Computed values

Calculations on Y2Si3O9 [No. 193] with MACE-MPA-0 (machine-learned potential) yield a mean atomic volume of 13.7 Å³/atom.
Calculations on NdLa [No. 166] (biaxial ε_∥ = -0.75%, (0001) plane) with MACE-MPA-0 (machine-learned potential) yield a mean atomic volume of 35.8 Å³/atom.
Calculations on CuIn4GaS8 [No. 216] with DFT (LDA) yield a mean atomic volume of 20.5 Å³/atom.
Calculations on ZnSn3O4 [No. 107] with PBE+D3(BJ) yield a mean atomic volume of 17.1 Å³/atom.
With PBE+D3(BJ), we obtain for ZrVS2Te2 [P3m1] a mean atomic volume of 22.2 Å³/atom.
Calculations on vacancy-ordered double perovskite potassium hexachlorotitanate [No. 225] with MACE-MPA-0 (machine-learned potential) yield a mean atomic volume of 28.9 Å³/atom. As measured, K2TiCl6 (Fm-3m) has a volume of 26.08 Å³/atom (diffraction).
Calculations on SnSi4CGe4 [No. 160] with GFN1-xTB (tight binding) yield a mean atomic volume of 21.1 Å³/atom.
With DFT-PBEsol, we obtain for ordered AlAs0.5Sb0.5 [No. 115] (-2% uniaxial deformation along [110]) a mean atomic volume of 25.7 Å³/atom.
Calculations on SrAl2TiO6 [No. 155] with SevenNet-0 (machine-learned potential) yield a mean atomic volume of 10.4 Å³/atom.
With DFT-PBE, we obtain for Pt2NiCu [No. 187] a mean atomic volume of 13.9 Å³/atom.
With PBEsol+U, we obtain for KLaTi2O6 [No. 121] (-1% uniaxial deformation along [001]) a mean atomic volume of 11.9 Å³/atom.
Calculations on ordered Sn0.2Si0.8C [No. 119] (biaxial ε_∥ = +0.75%, (001) plane) with DFT-PBE yield a mean atomic volume of 11.6 Å³/atom.
With DFT-PBEsol, we obtain for palladium monosilicide [No. 221] a mean atomic volume of 13.8 Å³/atom. Experimentally, PdSi (Pnma) has a volume of 14.51 Å³/atom (diffraction).
Calculations on PtPdNi2Si4 [No. 6] with DFT-PBEsol yield a mean atomic volume of 13.3 Å³/atom.
Calculations on HfZr2NbO8 [No. 166] with PET-OMat-S (machine-learned potential) yield a mean atomic volume of 11.0 Å³/atom.
Calculations on YSc2AlN4 [Pmm2] with DFT-PBEsol yield a mean atomic volume of 11.4 Å³/atom.
Calculations on Zr4AlN3 [No. 194] with DFT-PBE yield a mean atomic volume of 14.3 Å³/atom.
Calculations on Ta2O5 [I4/mmm] (at 6 GPa) with DFT-PBE yield a mean atomic volume of 18.5 Å³/atom. In the lab, Ta2O5 (Pmmm) at ambient pressure shows a volume of 12.73 Å³/atom (diffraction).
Calculations on SnCd2Se2Te [P3m1] (at 3 GPa) with DFT-PBEsol yield a mean atomic volume of 24.0 Å³/atom.
With DFT-PBE, we obtain for ordered KBr0.5I0.5 [No. 123] a mean atomic volume of 42.2 Å³/atom.
Calculations on full-Heusler Ni2MnSn with CHGNet 0.3.0 (machine-learned potential) yield a mean atomic volume of 13.7 Å³/atom. When it is measured, the volume is 13.91 Å³/atom (diffraction).
With DFT-PBE, we obtain for ordered Mg0.5Zn0.5O [No. 115] (biaxial ε_∥ = -0.8%, (110) plane) a mean atomic volume of 12.2 Å³/atom.
Calculations on Y3Ga2Al3N8 [No. 6] with MACE-MPA-0 (machine-learned potential) yield a mean atomic volume of 13.5 Å³/atom.
With DFT-PBEsol, we obtain for B-Nb2O5 [C2/c] (-1% uniaxial strain along [100]) a mean atomic volume of 12.0 Å³/atom. As measured, unstrained Nb2O5 (C2/c) has a volume of 11.91 Å³/atom (diffraction).